Calculated properties

Co2P2O7 in P21/c; r²SCAN+U; average volume per atom 10.8 A^3/atom [experimental value: volume = 10.99 Å³/atom (173 K, diffraction)]
layered perovskite Sr2RuO4 in #139; r2SCAN; average volume per atom 13.7 A^3/atom [experimental value: volume = 13.75 Å³/atom (diffraction)]
Ti3Pt in #223, spin-restricted; r2SCAN; average volume per atom 15.8 A^3/atom [experimental value: Ti3Pt (Pm-3n): volume = 15.91 Å³/atom (diffraction)]
LiNO3 in #167; r2SCAN; average volume per atom 9.4 A^3/atom
Cs2Mn3S4 in Ibam; r2SCAN; average volume per atom 26.5 A^3/atom [experimental value: volume = 26.86 Å³/atom (diffraction)]
γ′-Cu3Al; revTPSS; average volume per atom 11.9 A^3/atom
monoclinic Ca2Nb2O7; r2SCAN; average volume per atom 12.7 A^3/atom [experimental value: volume = 12.75 Å³/atom (diffraction)]
W2N3 in #8; r2SCAN; average volume per atom 10.9 A^3/atom
Nb3S2 in #139; r²SCAN+rVV10; average volume per atom 17.2 A^3/atom
Sr3CrS5 in #193; r2SCAN; average volume per atom 22.1 A^3/atom
Bi2Fe4O9 in Pbam; r²SCAN+U; average volume per atom 13.7 A^3/atom [experimental value: volume = 13.43 Å³/atom (diffraction)]
MgRhSb in #216; PBEsol; average volume per atom 19.6 A^3/atom
Fe8O9 in #1; r²SCAN+U; average volume per atom 10.6 A^3/atom
Na5GaF8 in Cmmm; r2SCAN; average volume per atom 13.8 A^3/atom
Ag3Cu3P2S8 in P1; r2SCAN; average volume per atom 19.2 A^3/atom
Mg5O4(OH)2 in #164; r²SCAN+rVV10; average volume per atom 8.7 A^3/atom